Simulation summary

[LDA] Cd₄As₂Br₃ [Pa-3]: lattice constant a = 12.418 Å [experiment: a = 12.625 Å (150 K, diffraction)]